First-principles data

PbGe (space group F-43m), Al substituting for Pb, 6.25% Al by GGA-PBEsol -> a-axis length 6.264 Å, average of the 4 shortest interatomic distances from the doping site 2.519 Å, atomic volume change ΔΩ/Ω0 -2.095 %
Pb3CdRh2 (space group Fmm2, #42) by SevenNet-0 (machine-learned potential) -> volume 22.2 Å3/atom
Sb2Se3 (space group Pnma), sheet, 2 layers by PBE+D3(BJ) -> E_vac − E_VBM 4.96 eV [lab value: Sb2Se3 (orthorhombic, Pbnm setting, Pnma): ionisation energy 5.13 eV ((100) face, XPS valence band edge and secondary electron cut-off)]
LaSi2TaO8 (space group I-4m2, #119), point defect In(Si) (site 2 of 2), 1/6 substitution by AM05 -> net spin magnetisation per cell 1 μB, largest atomic spin magnetic moment 0.196 μB
Ge3Si (space group R3m, #160), point defect Sb(Ge) (next to 4 Ge), 1/48 substitution by GGA-PBE (remark: doubtful) -> energy of substitution 0.60 eV
Pd5CdSe (space group P4/mmm), Pt substituting for Pd (11-fold site), 5% Pt by r²SCAN -> a-axis length 4.032 Å, c lattice constant 7.096 Å, average of the 11 shortest interatomic distances from the doping site 2.809 Å, atomic volume change ΔΩ/Ω0 0.048 %
sphalerite zinc selenide(110) slab, slab thickness = 14.2 Å by HSE06@PBE -> calculated minimum direct energy gap 2.526 eV [lab value: ZnSe (F-43m): band gap 2.7 eV (p-type)]
SnGeTe2(010) slab (space group Cm, #8), slab thickness = 8.6 Å by r²SCAN -> surface formation energy 0.23 J m⁻²
LiAgS (space group Cmcm, #63) by LDA -> a-axis length 4.545 Å, b-axis lattice constant 6.421 Å, c lattice constant 7.102 Å, crystallographic density Dx 4.707 g/cm^3, average nearest-neighbor distance 2.370 Å, min. internuclear distance 2.351 Å
Pb2SSe(11-20) slab (space group R-3m, #166), slab thickness = 10.6 Å by r²SCAN (remark: doubtful: it includes the strain energy of another functional's geometry) -> surface formation energy 0.51 J m⁻²
Nb4CN3 (space group Cm, #8), neutral point defect v(Nb) (next to 3 C and 3 N), relative to the pure elements, supercell of 24 atoms by SevenNet-l3i5 (machine-learned potential) -> ΔEf 4.06 eV
Sn2SSe (space group Amm2, #38) by GGA-PBEsol -> calculated minimum direct energy gap 0.672 eV
lithium thiogallate (LiGaS2), (11-20) thin film, ca. 8 Å thick, in the ordered crystal's own setting, outermost S sites occupied by Se by GGA-PBEsol -> E_vac − E_VBM 6.00 eV
WRuO5 (space group Amm2, #38) by CHGNet 0.3.0 (machine-learned potential) -> volume 13.5 Å3/atom
NaGa4 (space group I4/mmm), (100) surface, 8.4 Å film by GGA-PBEsol (remark: doubtful) -> mean density of states in a window of roughly ±0.2 eV centred on EF 0.423 states/eV per atom
orthorhombic nickel monosilicide(100) slab (space group Pnma, #62), slab thickness = 7.8 Å by GGA-PBE -> surface formation energy 2.09 J m⁻²
MoWNbSi6 (space group Fmm2, #42), neutral point defect O(i), relative to the pure elements, supercell of 27 atoms by GGA-PBEsol -> ΔEf 0.20 eV
Ge2IBr3, atomically thin sheet by GGA-PBE -> E_vac − E_VBM 6.06 eV
t-zirconia(100) slab, slab thickness = 3.6 Å by GGA-PBE -> calculated minimum direct energy gap 3.688 eV [lab value: ZrO2 (tetragonal, P42/nmc): smallest direct gap 5.87 eV (film, nanostructure, 5 nm layers in Al2O3 nanolaminate, Al2O3 absorption subtracted, optical transmission and reflection)]
VNaO2 (space group C2/m, #12), biaxial ε∥ = +1.5% in (001) ({0001} in hexagonal indices) by GGA-PBEsol (remark: not the ground state) -> largest atomic spin magnetic moment 1.496 μB [lab value: unstrained VNaO2 (C2/m): ordered moment 0.98 μB (powder, for V)]
wurtzite aluminum phosphide (space group P63mc, #186), neutral point defect v(P), supercell size: 36 atoms by HSE -> largest atomic spin magnetic moment 0.131 μB
Mn2LaSi2(101) slab (space group I4/mmm, #139), slab thickness = 3.7 Å by GGA-PBE -> magnetic moment 1.20 μ_B/atom
SiGe (space group P21, #4), point defect B(Si) (site 7 of 8), 1/16 substitution by r²SCAN -> a-axis length 11.01 Å, b-axis lattice constant 5.496 Å, c lattice constant 11.01 Å, average of the 4 shortest interatomic distances from the doping site 2.115 Å, atomic volume change ΔΩ/Ω0 -2.636 %
BiSb3STe5 (space group Cm, #8), atomically thin sheet, 1 monolayer by PBE+D3(BJ) -> cleaving energy 0.60 J m⁻²